Task: estimate the DFT-PBE result for PbSnSb2 (space group R3m).
Answer: computed band gap Eg 0.0 eV

Task: estimate the DFT-PBEsol result for CoIrGe2Si2 (space group R-3m).
Answer: computed band gap Eg 0.0 eV

Q: What does RPBE give for Zn3S2Se (space group P3m1) (+3.6% biaxial strain in the (0001) plane, other dimensions held)?
A: The computed band gap Eg is 1.5 eV.

Task: estimate the GW (G0W0@LDA) result for cubic strontium titanate (+4.5% (001) biaxial strain, out-of-plane dimension fixed).
Answer: computed band gap Eg 3.0 eV
Experiment gives unstrained SrTiO3 (Pm-3m) a band gap of 3.2 eV (298 K).

Task: estimate the DFT-PBE result for SnGeSi2O8 (space group Cmm2) ((001) plane strained biaxially by -3%).
Answer: computed band gap Eg 2.1 eV

Q: What does HSE06+D4 give for indium antimonide (space group P63/mmc)?
A: The computed band gap Eg is 0.0 eV.
As measured, InSb (sphalerite, F-43m) has a band gap of 0.18 eV (at Γ).

Task: estimate the DFT-PBE result for ScGa2AlN4 (space group P3m1) (+3.6% (0001) biaxial strain, out-of-plane dimension fixed).
Answer: computed band gap Eg 1.9 eV

Q: What does vdW-DF2 give for MgZn3O4 (space group Cm)?
A: The computed band gap Eg is 1.4 eV.
In the lab, MgZn3O4 (alloy, P63mc) shows a band gap of 3.83 eV (film, optical absorption).